DFT results

DFT (PBE) run on hcp In finished: Debye characteristic temperature from elastic data = 80.47 K; vs expt.: In (I4/mmm): Debye temperature 109 K (0 K, calorimetric)
LAK run on ZrSi4C5 (R3m) finished: computed Eg^dir = 1.371 eV
PET-OMat-S (machine-learned potential) run on CdZnSeTe (P3m1) finished: volume per atom = 29.7 Å^3/atom
DFT (PBE) run on CoPt4Ni3 (P4mm) finished: D(E) averaged from about 0.2 eV below to about 0.2 eV above EF = 1.367 states/eV per atom, near-EF spin polarization = -56.93 %, largest local spin magnetic moment μ_spin = 1.924 Bohr magnetons
r2SCAN+rVV10 run on Sn9Si3O16 (C222), -1.5% (001) biaxial strain (remark: doubtful) finished: harmonic average of the effective mass of holes over crystal directions = 1.457 m_e
DFT (LDA) run on β-MoSi2 (P6222) finished: volume per atom = 13.0 Å^3/atom; vs expt.: MoSi2 (I4/mmm): volume 13.42 Å³/atom (diffraction)
DFT (PBE) run on CuFeCr4S8 (F-43m) (remark: not the ground state) finished: ρ = 3.983 g/cm3, nearest-neighbor distance averaged over all atoms = 2.310 Å, cell parameter a = 9.911 Å, average distance from the Fe site to its 4 nearest neighbors = 2.284 Å; vs expt.: a = 9.907 Å (diffraction)
SCAN run on Ba2FeNbO6 (P4/mmm), started as Amm2 finished: D(E) averaged from about 0.2 eV below to about 0.2 eV above EF = 0.150 states/eV per atom, near-EF spin polarization = -55.53 %, largest local spin magnetic moment μ_spin = 4.003 Bohr magnetons
PET-MAD-S 1.6 (machine-learned potential) run on NbW3C2N2 (Pmm2) finished: modulus of rigidity (Hill average) = 183.0 GPa, VRH-averaged elastic modulus E = 456.1 GPa
DFT (PBE) run on ScGaAl4N6 (Cm) finished: conduction-band effective mass = 0.30 m_e
DFT (PBEsol) run on TiSn3S8 (R-3m), +3% uniaxial strain along [11-20] finished: volume per atom = 22.5 Å^3/atom
DFT (PBE) run on In2MnFeO6 (P-6m2) finished: largest local spin magnetic moment μ_spin = 3.943 Bohr magnetons
DFT (r2SCAN) run on Ga3AlP3Sb (Amm2) finished: B0 = 75 GPa
DFT (PBEsol) run on Pt7Si4 (Imm2) finished: formation energy from the elements = -0.59 eV/atom
DFT (PBEsol) run on As (Pm-3m) finished: volume per atom = 19.5 Å^3/atom; vs expt.: As (R-3m): volume 21.30 Å³/atom (4 K, diffraction)
DFT (PBE) run on IrNiSi2 (Pmm2) finished: formation energy from the elements = -0.50 eV/atom
DFT (r2SCAN) run on LaAu2 (Imma) finished: volume per atom = 24.1 Å^3/atom
DFT (LDA) run on IrNiSi (F-43m), on the lattice of CoNiSi finished: nearest-neighbor distance averaged over all atoms = 2.267 Å, average distance from the Ir site to its 4 nearest neighbors = 2.267 Å
DFT (PBE) run on TaW2Mo2C5 (P3m1), strained +4.5% in shear between [1-100] and [0001] finished: nearest-neighbor distance averaged over all atoms = 2.164 Å, minimum first-shell distance around Mo = 2.135 Å, longest Mo–X distance (X = first-shell neighbor) = 2.269 Å
DFT (PBEsol) run on lambda-Ta2O5, at 10 gigapascals finished: enthalpy difference with respect to the I4/mmm structure = -530.8 meV per atom
PET-OMAD-S (machine-learned potential) run on ScInN2 (P-3m1) finished: formation energy from the elements = -0.95 eV/atom
PBE+D3(BJ) run on AlB7N8 (Cmm2), [100] axis strained uniaxially by -0.5% finished: cell parameter a = 5.161 Å, b = 12.94 Å, length of lattice vector c = 4.486 Å, ρ = 2.380 g/cm3, nearest-neighbor distance averaged over all atoms = 1.469 Å, minimum first-shell distance around Al = 1.685 Å
hybrid DFT (HSE06) run on olivine LiFeAsO4 (Pnma) finished: largest local spin magnetic moment μ_spin = 3.691 Bohr magnetons
DFT (PBE) run on GdSc3O6 (Cm) finished: largest local spin magnetic moment μ_spin = 6.762 Bohr magnetons
DFT (PBE) run on FeCoPdNi (Pmmm) finished: D(E) averaged from about 0.2 eV below to about 0.2 eV above EF = 0.683 states/eV per atom, average electron speed at the Fermi level = 3.361 10⁵ m/s, near-EF spin polarization = -59.07 %, largest local spin magnetic moment μ_spin = 2.842 Bohr magnetons
DFT (PBE) run on Mg6ZnO7 (R-3m) finished: conduction-band effective mass = 0.43 m_e
DFT (PBEsol) run on w-BN (P63mc), under biaxial strain of +1.6% in the (11-20) plane, other dimensions fixed finished: low-frequency dielectric constant = 7.0; vs expt.: unstrained BN (phase not stated): static permittivity 7.1 (298 K, from infrared measurement)
PET-MAD-S 1.6 (machine-learned potential) run on Cu3Ni (I4/mmm), [100] axis strained uniaxially by +1% finished: volume per atom = 11.2 Å^3/atom
EAM (force field) run on Fe2Co3Pt3 (P-4m2), [001] axis strained uniaxially by +2.4% finished: E(ε) − E(0) = 1.752 meV per atom, uniaxial stress (+ tensile, − compressive) = 2.024 GPa
DFT (PBE) run on NiZnSn8 (C222), -0.75% (100) biaxial strain finished: longest Zn–X distance (X = first-shell neighbor) = 2.941 Å, lattice strain Δd/d0 of the (100) planes = 0.758 %
DFT (PBEsol) run on wurtzite AlN (P63mc), +1% uniaxial strain along [0001] finished: lowest zone-center optical phonon frequency (negative if imaginary) = 233.0 1/cm, direction-averaged optical dielectric constant = 4.579; vs expt.: unstrained AlN (P63mc): electronic permittivity 4.6
DFT (PBE) run on TiSiO4 (F-43m) (remark: doubtful) finished: harmonic average of the effective mass of holes over crystal directions = 1.666 m_e